Computed values

Sn2GeO6 (space group P42/mnm) was studied in r2SCAN+rVV10, where its enthalpy of formation equals -1.90 eV/atom.

A (100)-oriented surface of Ca2TaN3 (space group Cmc21) was studied in DFT-r2SCAN (remark: on (100), next to Ca and N), where its r2SCAN activation energy for H2 dissociation from the gas phase equals 0.06 eV, its DFT-r2SCAN reaction barrier for H2 dissociation from the adsorbed molecular precursor equals 0.17 eV, its energy of the H2 dissociation transition state with the r2SCAN functional equals 0.06 eV and its EFS(H2 dissociation, adjacent fragments, r²SCAN) equals -0.21 eV.

Within DFT-r2SCAN, the (001) surface of YVRu2 (space group P4/mmm) is found to have a work function Φ of 2.31 eV.

SrPtSi4O10 (space group P4/ncc) (ion: Mn2+, site: Sr) was studied in a hybrid's calculation of manganese's light (HSE06 ΔSCF on r2SCAN+U's structure, scaled to measurement), where its Eem(Mn²⁺) equals 2.65 eV.

Ta10C9 (space group C2/m) was studied in DFT-r2SCAN, where its density equals 14.49 g/cc, its decomposition energy ΔEd (compound minus competing phases) equals 20 meV/atom, its E_coh per atom equals 8.48 eV/atom and its electronic density of states at the Fermi level N(EF) equals 0.29 per eV per atom.

Within r2SCAN+rVV10, BiMg3I3 (space group I4132) is found to have a calculated E_gap of 2.13 eV.

MgZnSnO4 (space group P4122) was studied in PBE0, where its electronic band gap at the PBE0 level equals 4.71 eV.

Within r2SCAN+rVV10, the (110) surface of RbLaTi2O6 (space group Pm-3m) is found to have a surface energy γ of 1.44 J/m2.

LiIrCuZn3 (space group P3m1) was studied in DFT-r2SCAN, where its calculated E_gap equals 0.00 eV.

A H interstitial defect in YCu2ScTeSe3 (space group P3m1) was studied in the study of a defect (r2SCAN, against HSE06's band edges), where its defect formation energy (DFE) with EF at the center of the band gap, under defect-favoring growth conditions equals 1.01 eV.

Hf3Pt2CuInGe2 (space group P3m1) was studied in DFT-r2SCAN, where its V/N equals 19.4 Å³ per atom.

A neutral N-site vacancy in Ti2W7N10 (space group Pm) (nitrogen-rich environment) was studied in DFT-r2SCAN, where its E_f equals 2.13 eV.

A (100)-oriented surface of Ba2CuP2 (space group C2/m) was studied in r2SCAN+rVV10, where its work function Φ equals 3.44 eV.

Within DFT-r2SCAN, Pa3SbN4 (space group P4/mmm) is found to have an enthalpy of formation of -1.87 eV/atom.

A (100)-oriented surface of Al4BiSb3 (space group Pmn21) was studied in r2SCAN+rVV10, where its surface energy γ equals 0.64 J/m2.

Within r2SCAN+rVV10, Rb2LuScO4 (space group Pmma) is found to have a V/N of 15.3 Å³ per atom.

Within r2SCAN+U, a (20-1)-oriented surface of GeMo2O5 (space group C2/c) is found to have a surface energy γ of 1.28 J/m2.

SF6 (space group P-3m1) was studied in DD-r2SCANH, where its calculated E_gap equals 14.19 eV.

Within DFT-r2SCAN, Tl9BiTe6 (space group I4/m) (NM calculation) is found to have a density of 8.64 g/cc and an E_coh per atom of 2.54 eV/atom.

Within DFT-r2SCAN, a (101)-oriented surface of TiNiGe (space group Pnma) (NM calculation) is found to have a work function Φ of 4.14 eV.

Within DFT-HSE06, LiHgZn2AlS5 (space group P1) is found to have a calculated E_gap of 3.21 eV.

CeTi14Sn4TcO40 (space group P-1) was studied in DFT-HSE06, where its calculated E_gap equals 2.98 eV.

Within r2SCAN+rVV10, Zr5ZnSb2 (space group C2) is found to have a bulk modulus B0 of 118 GPa.

Within DFT-r2SCAN, Ni3Sn-type LaAl3 (space group P63/mmc) (elements: metals) is found to have a lowest antisite pair formation energy of 3.78 eV.

Within DFT-r2SCAN, Hf10Nb6C15 (space group Im-3m) is found to have a bulk modulus B0 of 257 GPa.

Within r2SCAN+U, AlWO4 (space group P21/c) is found to have a calculated minimum vertical gap between the valence and conduction bands of 0.94 eV and a calculated band gap with SOC of 0.91 eV.

GeO2 (space group C2/c) was studied in DFT-HSE06, where its magnetic moment equals 0.00 μB/atom.

Within DFT-r2SCAN, AgTeO3 (space group R-3) is found to have a shear modulus μ of 55 GPa and a Young's modulus E of 147 GPa.

Within DFT-r2SCAN, Li7Zn4GaN6 (space group C222) is found to have a V/N of 9.4 Å³ per atom.

Within r2SCAN+U, Ni6TeO8 (space group Fm-3m) is found to have a calculated E_gap of 0.77 eV.

Within r2SCAN+rVV10, TiBe3 (space group R-3m) is found to have a largest atomic magnetic moment of 0.76 μ_B, a spontaneous magnetization of 0.26 T, a modulus of the electron spin polarization P(EF) of 18 % and an energy of the lowest non-ferromagnetic order relative to the ferromagnetic state of 13 meV per magnetic atom.

Within DFT-r2SCAN, SrNi2P4 (space group I4/mmm) is found to have a V/N of 16.9 Å³ per atom.